DFT results

MACE-MPA-0 (machine-learned potential) gives ordered Zn0.5Hg0.5S in P3m1 an incompressibility of 57 GPa.
GGA-PBE gives LaGdCuO4 in I4mm a highest spin magnetic moment among all atomic sites of 6.767 Bohr magnetons.
GGA-PBE gives AuBiSbCl in R3m (at a pressure of 1 GPa) a hole conductivity effective mass (directional harmonic mean) of 0.520 mₑ.
rSCAN gives barium stannate (BaSnO3) in Imma (uniaxial ε_[001] = +1.6%, ε_⊥ = 0) a calculated smallest direct gap of 1.456 eV. Experimentally, unstrained BaSnO3 (cubic perovskite, Pm-3m) has a smallest direct gap of 3.1 eV (single crystal, optical transmission).
GGA-PBE gives HfPtSi in F-43m a lowest zone-centre optic mode frequency (negative when imaginary) of 177.7 cm^-1.
BLYP gives CrMoN2 in P-3m1 an elastic stiffness c13 of 188.5 GPa, an elastic stiffness c33 of 704.9 GPa and an elastic stiffness c44 of 212.3 GPa.
mBJ gives ordered InAl0.5Ga0.5Te3 in P1 a hole conductivity effective mass (directional harmonic mean) of 0.470 mₑ.
GGA-PBEsol gives Sb4AlP2As3 in I-4m2 a mass density of 4.854 g cm⁻³, a ⟨d_NN⟩ of 2.611 Å, a lattice parameter a of 3.899 Å, a unit-cell edge length c of 36.05 Å and a mean bond length between the Sb site and its 4 nearest neighbours of 2.714 Å.
PET-OMat-S+D3(BJ) (machine-learned potential) predicts that a nanosheet of AuHO2 (+0.75% uniaxial strain along the shortest lattice vector) has an E_strain of 0.437 meV per atom and a 2D uniaxial stress σ (positive in tension) of 0.591 N/m.
GGA-PBE gives Ru2CoNiSi8 in R3m a lattice parameter a of 3.831 Å, a unit-cell edge length c of 39.91 Å, a mass density of 5.348 g cm⁻³, a ⟨d_NN⟩ of 2.366 Å, a shortest Ru–neighbor distance in the first coordination shell of 2.397 Å and a maximum distance from Ru to its first-shell neighbors of 2.508 Å.
WC predicts that ordered Zr0.25Ti0.75Si2 in C222 has a near-Fermi-level density of states (DOS, window half-width ≈ 0.4 eV) of 0.344 states/eV per atom.
DFT-LDA gives a nanosheet of germanium monoxide (GeO) an ionization potential of 5.86 eV.
MACE-MPA-0 (machine-learned potential) gives CoPdCu in P-3m1 (remark: without LO-TO splitting) a highest phonon wavenumber at q = 0 (without LO–TO splitting) of 235 cm^-1.
GGA-PBEsol predicts that TiCoNiSi6 in P3m1 has an atomic volume of 13.9 Å³ per atom.
GGA-PBEsol predicts that ordered Sc0.25Al0.75N in Pm-3m has a lowest zone-centre optic mode frequency (negative when imaginary) of 255.2 cm^-1 and a relative permittivity ε_r (electronic contribution, averaged over directions) of 6.646.
MACE-MPA-0 (machine-learned potential) gives aluminium vanadate (AlVO4) in P-42_1m (at a pressure of 16 GPa) an atomic volume of 9.1 Å³ per atom.
GGA-PBE gives nickel disilicide (NiSi2) in Fm-3m (shear strain of +2.25% between the [001] and [110] directions) (remark: without LO-TO splitting) a highest phonon wavenumber at q = 0 (without LO–TO splitting) of 321 cm^-1.
PBE+U gives RbNiGe3O8 in C2 a formation energy of -1.87 eV per atom.
GGA-PBEsol gives ScIn2AlO6 in P-6m2 a calculated smallest direct gap of 2.244 eV.
DFT-LDA gives CaSnCdO3 in P4mm (on the lattice of CaSnZnO3) a near-Fermi-level density of states (DOS, window half-width ≈ 0.4 eV) of 0.093 states/eV per atom.
DFT-LDA predicts that Ge4SSe3 in Pm (+3.6% biaxial strain in the (001) plane, other dimensions held) has an electron band mass of 0.26 mₑ.
vdW-DF-C09 gives Cs2ZrF4I2 in P4/mmm a DOS at E_F of 0.502 states/eV per atom.
MACE-MPA-0+D3(BJ) (machine-learned potential) predicts that anti-La2O3-type Mg3Sb2 ((0001) biaxial strain, ε_∥ = -2.25%, ε_⊥ = 0) has an E_strain of 9.038 meV per atom and a mean biaxial stress (tension positive) of -2.642 GPa.
PBE0@PBE gives Bi2SiWO8 in Pm a calculated VBM–CBM gap of 3.76 eV.